{"formula": "AlSb", "case": "film with its surfaces parallel to the (110) planes, thickness ≈ 8 Å", "xc": "PBEsol", "work function [eV]": 4.9}
{"formula": "SrZn₂Ag", "sg": "No. 123", "case": "(110) facet, 7.3 Å thick film", "xc": "RPBE", "theoretical band gap [eV]": 0.0}
{"formula": "Ga₂AlAs₃", "sg": "No. 156", "case": "(11-20) facet, 10.2 Å thick film", "xc": "PBE", "mean distance to the nearest neighbour [Å]": 2.474, "distance between the film's outermost nuclei [Å]": 8.635, "shortest distance between two atoms [Å]": 2.445}
{"formula": "W", "case": "(110) facet, 8.9 Å thick film", "xc": "PBEsol", "density of states within about 0.2 eV of the Fermi level [states/eV per atom]": 0.745}
{"formula": "W₂MoSi₆", "sg": "No. 12", "case": "(100) facet, 15.6 Å thick film", "xc": "WC", "remark": "doubtful: it includes the strain energy of another functional's geometry", "surface energy [J/m²]": 2.7}
{"formula": "MoAl₁₂", "sg": "No. 204", "xc": "PBEsol", "lattice constant a [Å]": 7.541, "density [g/cm³]": 3.250, "mean distance to the nearest neighbour [Å]": 2.715, "shortest distance between two atoms [Å]": 2.715, "experiment": "a = 7.573 Å (powder diffraction), density 3.28 g/cm³ (pycnometric)"}
{"formula": "LiCoPO₄", "sg": "No. 82", "case": "(100) facet, 9.5 Å thick film", "xc": "PBEsol", "electron affinity [eV]": 5.3}
{"formula": "InGaPAs", "sg": "P3m1", "xc": "PBEsol", "lattice constant a [Å]": 4.061, "lattice constant c [Å]": 13.47}
{"formula": "W₃Ag", "sg": "No. 221", "case": "(111) facet, 4.6 Å thick film", "xc": "PBEsol", "surface energy [J/m²]": 2.6}
{"formula": "TaNb2C3", "sg": "Immm", "xc": "PBE", "lattice constant a [Å]": 3.166, "lattice constant b [Å]": 4.476, "lattice constant c [Å]": 9.500, "density [g/cm³]": 9.938, "mean distance to the nearest neighbour [Å]": 2.232, "shortest distance between two atoms [Å]": 2.226}
{"formula": "ordered Mg₀.₅Zn₀.₅O", "sg": "No. 26", "case": "(010) facet, 5.7 Å thick film", "xc": "revPBE+D3(BJ)", "electron affinity [eV]": 3.4}
{"formula": "BN", "case": "nanosheet", "xc": "PBE", "mean in-plane Young's modulus of the sheet [N/m]": 275.2}
{"formula": "SrNbRu₂Si₂", "sg": "No. 99", "case": "Ti_Nb center, substituted fraction x = 1/4", "xc": "SevenNet-l3i5 (machine-learned potential)", "substitution energy [eV]": -0.6}
{"formula": "α-quartz GeO2", "sg": "P3221", "case": "(0001) surface, 9.5 Å film", "xc": "SCAN", "theoretical smallest direct gap [eV]": 4.136, "experiment": "bulk GeO2 (hexagonal, quartz type, P3121): band gap 6.6 eV"}
{"formula": "Mo3CrN4", "sg": "P-6m2", "xc": "r2SCAN", "remark": "doubtful", "density of states within about 0.4 eV of the Fermi level [states/eV per atom]": 0.517}
{"formula": "CoCuTe4", "sg": "P21/c", "case": "(001) surface, 9.5 Å film", "xc": "PBEsol", "surface energy [J/m²]": 0.5}
{"formula": "delta′-NbN", "sg": "P63/mmc", "xc": "SevenNet-l3i5 (machine-learned potential)", "volume [Å³ per atom]": 11, "experiment": "volume 10.55 Å³/atom (diffraction)"}
{"formula": "Sb₂SSeTe", "sg": "No. 160", "case": "nanosheet, number of layers: 2", "xc": "PBE+D2", "remark": "doubtful", "electron affinity [eV]": 5.5}
{"formula": "ZrRuSi₂", "sg": "No. 26", "case": "(010) facet, 21.2 Å thick film", "xc": "PBE", "density of states within about 0.2 eV of the Fermi level [states/eV per atom]": 0.584}
{"formula": "thenardite (Na₂SO₄)", "sg": "No. 70", "case": "(001) facet, 9.3 Å thick film", "xc": "WC", "electron affinity [eV]": 1.8}
{"formula": "ScInGe2O7", "sg": "C2", "xc": "PBE", "mean distance from Ge to its 4 nearest neighbours [Å]": 1.772}
{"formula": "Ga4AlSb5", "sg": "R3m", "case": "(11-20) surface, 8.8 Å film", "xc": "PBE", "surface energy [J/m²]": 0.5}
{"formula": "SrHfTe6", "sg": "Amm2", "xc": "SevenNet-0 (machine-learned potential)", "remark": "doubtful: it includes the strain energy of another functional's geometry", "formation energy [eV per atom]": -0.7}
{"formula": "Th4As3P", "sg": "Im-3m", "xc": "r2SCAN", "remark": "doubtful: the cell and its end members may not have kept one structure", "energy of mixing from ThP and ThAs in the Pm-3m structure [meV/atom]": 8.171}